HSE06 run on strontium gold copper germanide (SrAuCuGe2) in #119 (remark: doubtful: it includes the strain energy of another functional's geometry) finished: ΔHf = -0.43 eV per atom
RPA@PBEsol run on intermetallic FeNiAl2 in #123 (remark: doubtful: it includes the strain energy of another functional's geometry) finished: ΔHf = -0.45 eV per atom; vs experiment: AlFe0.5Ni0.5 (alloy, Pm-3m): formation enthalpy = -89 kJ/mol (high-temperature direct synthesis calorimetry)
SCAN+rVV10 run on MoGe3S4Se4 in #156 (remark: doubtful: it includes the strain energy of another functional's geometry) finished: ΔHf = -0.26 eV per atom
PET-OMAD-S+D3(BJ) (machine-learned potential) run on sodium platinum sulfide (Na2PtS2) in #71 finished: ΔHf = -0.95 eV per atom
r2SCAN+rVV10 run on Sb2SSe2 in R3m (remark: doubtful: it includes the strain energy of another functional's geometry) finished: ΔHf = -0.27 eV per atom
PET-MAD-S 1.6 (machine-learned potential) run on BaAg2GeSe4 in #121 finished: ΔHf = -0.85 eV per atom
PET-OMat-S (machine-learned potential) run on hafnium niobium molybdenum nitride (HfNbMo2N4) in #164, P-3m1-ordered, unlike-pair fraction 33% finished: ΔHf = -0.79 eV per atom
SevenNet-0 (machine-learned potential) run on titanium cobalt platinum silicide (Ti2CoPtSi2) in #160 (remark: doubtful: it relaxed to a cell whose proportions differ from the given one's by over 8%) finished: ΔHf = -0.66 eV per atom
PET-OMAD-S (machine-learned potential) run on Zn2SeTe in #156 finished: ΔHf = -0.51 eV per atom
SOGGA run on intermetallic Ag6Au2In in #71 (remark: doubtful: it includes the strain energy of another functional's geometry) finished: ΔHf = -0.06 eV per atom
PBEsol run on yttrium carbide (Y3C2) in #166 finished: ΔHf = -0.32 eV per atom
MACE-MPA-0+D3(BJ) (machine-learned potential) run on diarsenic triselenide (As2Se3) in #164 finished: ΔHf = -0.15 eV per atom; vs experiment: As2Se3 (P21/c): formation enthalpy = -85.9 kJ/mol (at 298 K, by fluorine combustion calorimetry)
LDA run on Rb2Ga2As2O in C2/m finished: ΔHf = -1.01 eV per atom
r²SCAN run on TaVSi2As2 in P4mm finished: ΔHf = -0.50 eV per atom
MACE-MPA-0+D3(BJ) (machine-learned potential) run on Mo3SSe5 in #8 finished: ΔHf = -0.75 eV per atom
r2SCAN+rVV10 run on AlBNP in C2/m finished: ΔHf = -0.76 eV per atom